Calculated properties

HfNi4As2 [No. 136] was studied in PBE, where its largest single-site spin moment (m_max) equals 0.000 μB. Within rev-vdW-DF2, Sn3Pb3C4Ge2 [P3m1] is found to have a mass per unit volume of 7.457 g/cc, an average nearest-neighbor distance of 2.308 Å, a unit-cell edge length a of 3.895 Å, a lattice constant c of 19.85 Å and an average Pb-site bond length (first coordination sphere) of 2.361 Å. AsP2 [No. 11] was studied in PBE+D3(BJ), where its formation energy from the elements equals 0.15 eV/atom. Within PBEsol, SrBaHfTiO6 [P4/mmm] is found to have an electron effective mass of 0.64 m₀. Co3Nb4O13 [R3m] was studied in PBE+U, where its unit-cell edge length a equals 7.425 Å and its lattice constant c equals 19.19 Å. InSb [P4/mmm] was studied in SCAN, where its electronic DOS in a window of about ±0.2 eV centered on the Fermi energy equals 0.546 states/eV per atom. Within PBE, Cu3Au2Ag3Sn4 [No. 10] is found to have a formation energy from the elements of 0.03 eV/atom. Ba2LaNbO6 [No. 12] (+1.5% uniaxial strain along [001]) was studied in vdW-DF-cx, where its energy relative to the unstrained structure equals 1.801 meV per atom and its uniaxial stress (+ tensile, − compressive) equals 2.428 GPa. Mg2SnGeO6 [No. 146] (-1.6% uniaxial strain along [1-100]) was studied in vdW-DF-C09, where its electron effective mass equals 0.31 m₀. A sheet of GeS was studied in PBEsol, where its average nearest-neighbor distance equals 2.375 Å, its height difference Δz between the highest and lowest atoms equals 2.414 Å, its unit-cell edge length a equals 3.743 Å and its average S-site bond length (3 nearest neighbors) equals 2.464 Å. An ultrathin sheet of InSbSeTe2 (+0.5% biaxial strain in its plane) was studied in LAK (remark: doubtful), where its EA equals 4.72 eV. PdNiGeSi [No. 6] (+1.5% biaxial strain in the (001) plane) was studied in PBE, where its electronic DOS in a window of about ±0.2 eV centered on the Fermi energy equals 0.284 states/eV per atom, its energy relative to the unstrained structure equals 3.963 meV per atom and its ⟨σ_∥⟩ (tension positive) equals 2.884 GPa. In the lab, GaN (P63mc) shows a refractive index of 2.6 (near the band-gap wavelength). In the lab, GaN (hexagonal, P63mc) shows an electronic permittivity of 5.35 (298 K). Within PBE, rock salt gallium nitride is found to have a mean electronic dielectric constant ε_∞ of 8.050, a static refractive index n(0) averaged over directions of 2.837 and a linear birefringence (e-ray index minus o-ray index) of 0.000. Au2CuSn [No. 25] was studied in MACE-MPA-0 (machine-learned potential), where its modulus of rigidity (Hill average) equals 9.35 GPa, its Young's modulus (Voigt–Reuss–Hill average) equals 27.04 GPa, its Poisson's ratio ν_H in the Hill approximation equals 0.446, its longitudinal sound velocity v_l (polycrystalline) equals 2.708 km/s, its transverse elastic wave velocity in the polycrystal equals 0.847 km/s and its Debye temperature from elastic wave velocities equals 108.9 K. Measurements on In0.25Ga0.75As (alloy, F-43m) find a band gap of 1.18 eV (film, strained on GaAs, optical measurement). Within PBE, luzonite-type InGa3As4 (on the lattice of Al3InAs4) (remark: doubtful: the gap is so narrow that the bands may be crossed or inverted) is found to have a computed lowest direct bandgap of 0.116 eV. An ultrathin sheet of In6Se5S (-2.4% biaxial strain in its plane) was studied in PBEsol, where its energy relative to the unstrained structure equals 9.312 meV per atom and its mean in-plane 2D stress (positive = tensile) equals -1.899 N/m. Within PBE, HfZrTi2O8 [No. 25] (remark: doubtful: it includes the strain energy of another functional's geometry) is found to have a formation energy from the elements of -3.10 eV/atom. In experiments on H3AlO3 (P21/c), the volume is 7.64 Å³/atom (diffraction). Within PBE+D3(BJ), H3AlO3 [No. 19] is found to have a volume of 6.7 Å³/atom. Within PBE, Nb8AsP7 [No. 5] (+0.75% biaxial strain in the (001) plane) is found to have an energy relative to the unstrained structure of 2.151 meV per atom and a ⟨σ_∥⟩ (tension positive) of 3.037 GPa. Within PBE, RuMo [Pm-3m] is found to have a formation energy from the elements of 0.34 eV/atom. MgNiO2 [R-3m] was studied in WC, where its net spin moment equals 0.50 μ_B/atom. LuCr2Co2B [No. 35] was studied in PBE, where its volume equals 12.4 Å³/atom. lithium hexafluoroaurate [No. 148] (-0.8% biaxial strain in the (0001) plane) was studied in PBEsol, where its computed lowest direct bandgap equals 2.165 eV. Ni2GeSi2 [No. 139] was studied in MACE-MPA-0 (machine-learned potential) (remark: doubtful: it relaxed to a cell whose proportions differ from the given one's by over 8%), where its modulus of rigidity (Hill average) equals 22.30 GPa, its Young's modulus (Voigt–Reuss–Hill average) equals 62.98 GPa, its single-crystal elastic constant C11 equals 138.3 GPa, its single-crystal elastic constant C12 equals 106.5 GPa, its single-crystal elastic constant C13 equals 100.8 GPa and its single-crystal elastic constant C33 equals 185.7 GPa. Within LDA, In6Ga2Se5S3 [No. 6] (-1.6% biaxial strain in the (001) plane) is found to have a m_h* (harmonic average over directions) of 0.213 m₀, an energy relative to the unstrained structure of 4.018 meV per atom and a ⟨σ_∥⟩ (tension positive) of -1.572 GPa. Experiment gives BaS (NaCl structure, Fm-3m) a smallest direct gap of 3.94 eV (2 K, at X). barium sulfide [No. 194] was studied in PBEsol, where its computed lowest direct bandgap equals 2.273 eV. InScSe3 [No. 167] was studied in SevenNet-l3i5 (machine-learned potential), where its volume equals 26.6 Å³/atom. Within PBE+U, EuRu4Sb12 [No. 204] is found to have a formation energy from the elements of -0.30 eV/atom. Within PBE, LuNiBi [No. 216] (on the lattice of LuNiSb) (remark: doubtful: the gap is so narrow that the bands may be crossed or inverted) is found to have a computed E_gap of 0.14 eV. When unstrained SiO2 (cristobalite, P41212) is measured, the density is 2.26 g/cm³ (X-ray density, phase in fly ash sintered at 1200 C, X-ray diffraction). When unstrained SiO2 (α-cristobalite, P41212) is measured, a = 4.978, c = 6.948 Å. low cristobalite (silica) (+2% biaxial strain in the (110) plane) was studied in LDA, where its unit-cell edge length a equals 4.990 Å, its lattice constant c equals 6.979 Å, its mass per unit volume equals 2.296 g/cc, its average nearest-neighbor distance equals 1.609 Å, its shortest O nearest-neighbour distance equals 1.609 Å and its longest center-to-vertex distance in the O coordination polyhedron equals 1.610 Å. Within PBE0, scandium arsenate [No. 82] (on the lattice of ScPO4) is found to have a computed E_gap of 7.20 eV. Na2LiAg2F5 [No. 44] (at 12 GPa) was studied in PBE, where its unit-cell edge length a equals 2.986 Å, its lattice parameter b equals 4.582 Å, its lattice constant c equals 16.71 Å, its mass per unit volume equals 5.284 g/cc, its average nearest-neighbor distance equals 2.155 Å and its shortest F nearest-neighbour distance equals 1.922 Å.